DFT results

Within PBE, rhombohedral trinickel disulphide ((0001) biaxial strain, ε = +3%) is found to have an a-axis lattice constant of 5.895 Å, a c-axis lattice parameter of 7.006 Å, a density of 5.676 g/cc, a mean distance to the closest neighbouring atom of 2.281 Å, a shortest Ni–neighbor distance in the first coordination shell of 2.281 Å and a longest Ni–neighbour distance in the first coordination sphere of 2.593 Å. Experimentally, unstrained Ni3S2 (R32) has a = 5.747, c = 7.135 Å (diffraction). Experimentally, unstrained Ni3S2 (heazlewoodite, R32) has a density of 5.87 g/cm³ (calculated from X-ray cell).
Co1 Cu1 in P2/m, no. 10 was studied in LDA, where its net spin moment equals 0.8 μ_B/atom.
Cr1 N3 Nb1 Ti1 in P3m1, no. 156 was studied in PBEsol, where its net spin moment equals 0.4 μ_B/atom.
tausonite (strontium titanium trioxide) (+1% axial strain in the [001] direction) was studied in PBE (remark: without LO-TO splitting), where its ω_max(Γ) equals 511 1/cm. In experiments on unstrained SrTiO3 (cubic perovskite, Pm-3m), the highest zone-centre phonon is 546 cm⁻¹ (earlier experimental reports).